## Hf₄WSi₅ (R3̄m), at 9 GPa
r²SCAN results
volume: 17 Å^3/atom

## Hg₃S₂Se (Imm2)
r2SCAN+D3(BJ) results
volume: 27 Å^3/atom

## ErFeNiSn₃ (I4/mmm)
GGA-PBE results
volume: 21 Å^3/atom

## AuInSe2 (P3m1)
PET-OMAD-S (machine-learned potential) results
volume: 27 Å^3/atom

## PdAu₃ (I4/mmm), ε_[001] = -1.5%, uniaxial
r²SCAN results
volume: 17 Å^3/atom

## ZnS (P6₃/mmc)
GGA-PBE results
volume: 17 Å^3/atom
experiment: ZnS (8-layer polytype, P63mc): volume = 19.71 Å³/atom (diffraction)

## In3NPAs (P3m1)
PET-MAD-S 1.6 (machine-learned potential) results
volume: 23 Å^3/atom

## VMoSe₄ (P6̄m2)
rev-vdW-DF2 results
volume: 20 Å^3/atom

## Ta₂NbWSe₈ (P2/m)
GGA-PBE results
volume: 22 Å^3/atom

## ordered W₀.₅Mo₀.₅Pt (Pm), ε_[001] = +4.5%, uniaxial
PET-MAD-S 1.6 (machine-learned potential) results
volume: 16 Å^3/atom

## ordered W₀.₈Mo₀.₂ (C2/m)
GGA-PBEsol results
volume: 16 Å^3/atom

## Sc₃Co₂Ge₃ (Cmcm), -2% equibiaxial strain in (001)
MACE-MPA-0 (machine-learned potential) results
volume: 16 Å^3/atom
experiment: unstrained Sc3Co2Ge3 (Cmcm): volume = 16.76 Å³/atom (diffraction)

## TiWO5 (Amm2), -0.75% biaxial strain in the (100) plane
LDA results
volume: 12 Å^3/atom

## Li6MgF8 (Fm-3m), -2% biaxial strain in the (110) plane
PET-MAD-S 1.6 (machine-learned potential) results
volume: 9 Å^3/atom

## TaAs (I41md)
PET-MAD-S 1.6+D3(BJ) (machine-learned potential) results
volume: 17 Å^3/atom

## Mn₃SO₆ (R3̄)
GGA-PBE results
remark: not the ground state
volume: 11 Å^3/atom

## Pb2HfTiO6 (P4mm)
SevenNet-l3i5 (machine-learned potential) results
volume: 14 Å^3/atom

## OsNi2Si (Fm-3m)
SevenNet-l3i5 (machine-learned potential) results
volume: 12 Å^3/atom

## Fe₇Co (Im3̄m), -2.4% equibiaxial strain in (001)
GGA-PBEsol results
volume: 11 Å^3/atom

## GaTlSe₂ (R3̄m)
GGA-PBEsol results
volume: 24 Å^3/atom
experiment: GaTlSe2 (I4/mcm): volume = 26.01 Å³/atom (diffraction)

## half-Heusler MgAuSn (F-43m), at 4.5 GPa
GGA-PBE results
volume: 22 Å^3/atom
experiment: MgAuSn (F-43m) at ambient pressure: volume = 21.95 Å³/atom (diffraction)

## ordered Rb₀.₅Na₀.₅LiO (Pmn2₁), ε_[001] = -1.2%, uniaxial
PET-MAD-S 1.6 (machine-learned potential) results
volume: 15 Å^3/atom

## Ga₃As₂Sb (I4̄m2)
GGA-PBE results
volume: 26 Å^3/atom

## RbGaCuN₂ (P4̄m2), ε_[001] = +3%, uniaxial
GGA-PBE results
volume: 19 Å^3/atom